Simulation summary

With PET-OMat-S (machine-learned potential), we obtain for tetragonal cupric oxide (CuO) (P4_2/mmc) (remark: without LO-TO splitting) a highest phonon wavenumber at q = 0 (without LO–TO splitting) of 518 cm⁻¹. Experiment gives CuO (monoclinic tenorite, C2/c) a highest zone-centre phonon of 633.5 cm⁻¹ (powder, in situ Raman).
With PET-MAD-S 1.6 (machine-learned potential), we obtain for monoclinic Be3 Cd1 F8 (C2/m) (remark: without LO-TO splitting) a highest phonon wavenumber at q = 0 (without LO–TO splitting) of 787 cm⁻¹.
Calculations on TaNb4P5 (Amm2) with PET-OMat-S (machine-learned potential) (remark: without LO-TO splitting) yield a highest phonon wavenumber at q = 0 (without LO–TO splitting) of 379 cm⁻¹.
With GFN1-xTB (tight binding), we obtain for NbWMo2S8 (P-6m2) (remark: doubtful: it relaxed to a cell whose proportions differ from the given one's by over 8%; without LO-TO splitting) a highest phonon wavenumber at q = 0 (without LO–TO splitting) of 441 cm⁻¹.
With SevenNet-l3i5 (machine-learned potential), we obtain for tetragonal Mn1 N1 Ni3 (P4/mmm) (remark: without LO-TO splitting) a highest phonon wavenumber at q = 0 (without LO–TO splitting) of 544 cm⁻¹.
With PET-OMat-S (machine-learned potential), we obtain for hcp Pt (P63/mmc) (remark: without LO-TO splitting) a highest phonon wavenumber at q = 0 (without LO–TO splitting) of 179 cm⁻¹.
With DFT-PBE, we obtain for trigonal Ge5 Si3 (P3m1) (remark: without LO-TO splitting) a highest phonon wavenumber at q = 0 (without LO–TO splitting) of 455 cm⁻¹.
Calculations on orthorhombic Hf1 O8 V1 Zr2 (Amm2) with MACE-MPA-0 (machine-learned potential) (remark: without LO-TO splitting) yield a highest phonon wavenumber at q = 0 (without LO–TO splitting) of 672 cm⁻¹.